Relaxed structures from a DFT study of Y on B's site in BN (F-43m)

They can include metastable forms and reference structures, such as a clean host or a free molecule. Learned potentials proposed many of the starting structures, and made any amorphous part.

A periodic cell (B63N64Y, charge +2), relaxed in HSE06 with forces of up to 0.11 eV/Å left:
128
Lattice="-7.2194 0 7.2194 0 7.2194 7.2194 -7.2194 7.2194 0" pbc="T T T"
Y -7.221 7.219 0.292
N -2.708 2.705 2.693
N -4.516 4.514 2.694
N -6.336 6.334 2.672
N -8.108 8.105 2.672
B -3.63 0.009 3.62
B -1.818 1.815 3.605
B -7.212 3.591 3.62
B -3.612 3.61 3.599
B -0.012 3.628 3.62
B -9.04 5.401 3.644
B -5.407 5.404 3.605
B -7.222 7.219 3.616
B -3.595 7.209 3.62
B -5.404 9.038 3.644
N -4.512 2.71 4.498
N -6.317 4.516 4.498
N -2.713 4.51 4.498
N -8.125 6.317 4.505
N -4.52 6.314 4.498
N -9.924 8.124 4.498
N -6.319 8.122 4.505
N -8.127 9.922 4.498
B -3.604 1.811 5.393
B -9.026 3.615 5.415
B -5.41 3.617 5.394
B -1.814 3.602 5.393
B -10.825 5.415 5.415
B -7.218 5.416 5.413
B -3.621 5.408 5.393
B -9.025 7.224 5.413
B -5.419 7.215 5.413
B -7.226 9.023 5.413
B -3.618 9.023 5.415
B -5.418 10.823 5.415
N -6.309 2.716 6.31
N -8.12 4.514 6.312
N -4.515 4.512 6.302
N -9.927 6.321 6.312
N -6.319 6.316 6.31
N -2.72 6.306 6.309
N -11.724 8.133 6.309
N -8.124 8.122 6.31
N -4.517 8.117 6.312
N -9.928 9.927 6.302
N -6.324 9.924 6.312
N -8.135 11.722 6.31
B -5.322 1.899 7.182
B -7.211 3.626 7.212
B -3.612 3.61 7.182
B -1.902 5.32 7.182
B -9.022 5.419 7.218
B -5.42 5.417 7.212
B -10.815 7.23 7.212
B -7.222 7.219 7.216
B -3.629 7.209 7.212
B -9.024 9.022 7.212
B -5.421 9.02 7.218
B -7.233 10.813 7.212
B -3.612 10.829 7.216
N -8.107 2.707 8.11
N -9.928 4.513 8.116
N -6.314 4.517 8.119
N -11.733 6.334 8.111
N -8.123 6.318 8.116
N -4.52 6.311 8.119
N -9.923 8.127 8.119
N -6.321 8.12 8.116
N -2.711 8.105 8.11
N -8.13 9.921 8.118
N -4.516 9.925 8.116
N -11.679 9.982 8.144
N -9.984 11.676 8.144
N -6.337 11.731 8.11
N -13.196 8.464 8.361
N -8.467 13.194 8.361
B -9.031 3.619 9.022
B -5.406 3.65 9.037
B -10.821 5.41 9.023
B -7.223 5.421 9.021
B -3.652 5.403 9.037
B -9.02 7.218 9.021
B -5.423 7.221 9.021
B -10.791 9.035 9.037
B -7.221 9.018 9.021
B -3.623 9.029 9.022
B -9.038 10.788 9.036
B -5.412 10.819 9.023
B -7.203 1.92 9.091
B -12.521 7.238 9.092
B -1.922 7.2 9.091
B -7.241 12.519 9.091
N -8.126 4.512 9.918
N -9.928 6.315 9.918
N -6.32 6.317 9.921
N -8.124 8.121 9.921
N -4.515 8.123 9.918
N -9.923 9.921 9.94
N -6.318 9.926 9.918
N -11.74 11.737 9.94
N -11.685 8.14 9.97
N -13.521 9.976 9.969
N -8.143 11.682 9.97
N -9.978 13.518 9.969
B -9.027 5.414 10.818
B -5.422 5.42 10.827
B -7.222 7.219 10.819
B -9.022 9.018 10.828
B -5.416 9.024 10.819
B -10.832 10.829 10.84
N -8.126 6.316 11.716
N -9.952 8.117 11.707
N -6.318 8.123 11.716
N -11.731 9.929 11.74
N -8.12 9.949 11.708
N -13.543 11.709 11.708
N -9.932 11.728 11.741
N -11.711 13.54 11.708
B -7.206 5.39 12.586
B -9.054 7.235 12.585
B -5.39 7.203 12.585
B -7.238 9.049 12.586
N -8.269 8.263 13.36
N -13.395 13.395 13.361
N -9.952 9.949 13.536
N -11.711 11.708 13.535
B -9.065 9.061 14.39
B -12.598 12.596 14.39

A periodic cell (B63N64Y, charge +2), relaxed in DD-RSH-CAM with forces of up to 0.19 eV/Å left:
128
Lattice="-7.2194 0 7.2194 0 7.2194 7.2194 -7.2194 7.2194 0" pbc="T T T"
Y -7.223 7.219 0.259
N -2.709 2.707 2.696
N -4.515 4.512 2.696
N -6.332 6.33 2.682
N -8.111 8.109 2.682
B -3.629 0.011 3.619
B -1.822 1.82 3.614
B -7.212 3.592 3.62
B -3.612 3.61 3.605
B -0.013 3.627 3.62
B -9.037 5.404 3.642
B -5.402 5.399 3.613
B -7.222 7.219 3.621
B -3.594 7.209 3.62
B -5.406 9.034 3.642
N -4.513 2.708 4.5
N -6.316 4.513 4.503
N -2.71 4.511 4.501
N -8.124 6.316 4.507
N -4.516 6.313 4.503
N -9.927 8.126 4.503
N -6.319 8.121 4.506
N -8.128 9.925 4.504
B -3.607 1.812 5.4
B -9.028 3.618 5.411
B -5.41 3.614 5.4
B -1.815 3.604 5.401
B -10.823 5.414 5.411
B -7.218 5.415 5.415
B -3.618 5.407 5.4
B -9.025 7.223 5.415
B -5.418 7.215 5.415
B -7.226 9.022 5.415
B -3.621 9.025 5.411
B -5.416 10.821 5.411
N -6.314 2.711 6.311
N -8.121 4.513 6.311
N -4.515 4.511 6.306
N -9.928 6.32 6.311
N -6.319 6.316 6.31
N -2.715 6.311 6.311
N -11.728 8.127 6.311
N -8.125 8.122 6.311
N -4.516 8.118 6.311
N -9.929 9.926 6.307
N -6.323 9.925 6.311
N -8.13 11.726 6.312
B -5.329 1.893 7.186
B -7.213 3.624 7.212
B -3.612 3.61 7.195
B -1.896 5.327 7.187
B -9.022 5.419 7.217
B -5.42 5.417 7.214
B -10.816 7.228 7.212
B -7.222 7.219 7.217
B -3.628 7.21 7.212
B -9.023 9.021 7.215
B -5.422 9.019 7.217
B -7.231 10.813 7.212
N -8.11 2.706 8.11
N -9.927 4.514 8.115
N -6.315 4.514 8.118
N -11.734 6.332 8.11
N -8.124 6.317 8.116
N -4.517 6.312 8.119
N -9.927 8.127 8.119
N -6.32 8.121 8.116
N -2.711 8.108 8.11
N -8.129 9.925 8.12
N -4.516 9.925 8.115
N -11.688 9.972 8.132
N -9.974 11.687 8.133
N -6.334 11.731 8.11
N -13.208 8.452 8.375
N -8.456 13.206 8.377
B -9.033 3.62 9.023
B -5.406 3.645 9.034
B -10.821 5.408 9.023
B -7.222 5.421 9.02
B -3.648 5.403 9.034
B -9.02 7.219 9.02
B -5.424 7.22 9.02
B -10.796 9.035 9.034
B -7.222 9.017 9.021
B -3.623 9.031 9.024
B -9.038 10.793 9.034
B -5.41 10.818 9.023
B -7.214 1.919 9.098
B -12.522 7.226 9.098
B -1.922 7.213 9.099
B -7.229 12.519 9.098
N -8.126 4.512 9.918
N -9.929 6.315 9.917
N -6.319 6.316 9.921
N -8.126 8.123 9.922
N -4.515 8.124 9.917
N -9.927 9.924 9.932
N -6.318 9.926 9.917
N -11.737 11.734 9.931
N -11.688 8.135 9.967
N -13.524 9.973 9.967
N -8.139 11.685 9.967
N -9.975 13.522 9.967
B -9.026 5.415 10.818
B -5.418 5.415 10.821
B -7.222 7.219 10.817
B -9.027 9.023 10.822
B -5.418 9.024 10.819
B -10.832 10.829 10.838
N -8.125 6.317 11.716
N -9.954 8.12 11.704
N -6.32 8.121 11.716
N -11.734 9.927 11.734
N -8.123 9.951 11.703
N -13.54 11.707 11.704
N -9.93 11.731 11.734
N -11.708 13.537 11.702
B -7.202 5.386 12.579
B -9.055 7.24 12.579
B -5.387 7.199 12.578
B -7.243 9.051 12.579
N -8.273 8.268 13.358
N -13.389 13.388 13.355
N -9.955 9.952 13.531
N -11.709 11.706 13.531
B -9.071 9.067 14.387
B -10.832 10.83 14.435
B -12.594 12.591 14.387
